Calculated properties

Compound & Space group & Method & Atomic volume [Å3/atom] & measured \\
\hline
Hg₃B₂O₆ & R3̄c, No. 167 & PBE+D3(BJ) & 14.2 & volume 13.55 Å³/atom (293 K, diffraction) \\
Na2MnCl4 & Pbam & PBEsol & 22.0 & volume 22.66 Å³/atom (diffraction) \\
NiAlCu₁₂Ti₂ & Fmm2, No. 42 & LDA & 11.7 & - \\
CsCl-type RhMn & - & PET-OMat-S (machine-learned potential) & 13.9 & volume 14.10 Å³/atom (diffraction) \\
HT-lithium cobaltate & - & PBE & 8.2 & volume 8.06 Å³/atom (diffraction) \\
HgCdMg₃SSe₄ & Pm, No. 6 & PET-OMAD-S (machine-learned potential) & 26.3 & - \\
Cd2HgZn2Se4S & Cm & PBE & 26.5 & - \\
AlCoRuTa & P4mm, No. 99 & PBE & 14.1 & - \\
TaNb5CN2 & Cm & r²SCAN & 13.6 & - \\
SnSiGe2 & I-42d & LAK & 25.9 & - \\
MoNb₃O₆ & R3, No. 146 & PBEsol & 11.1 & - \\
aluminium arsenide & - & LDA & 22.4 & volume 22.67 Å³/atom (diffraction) \\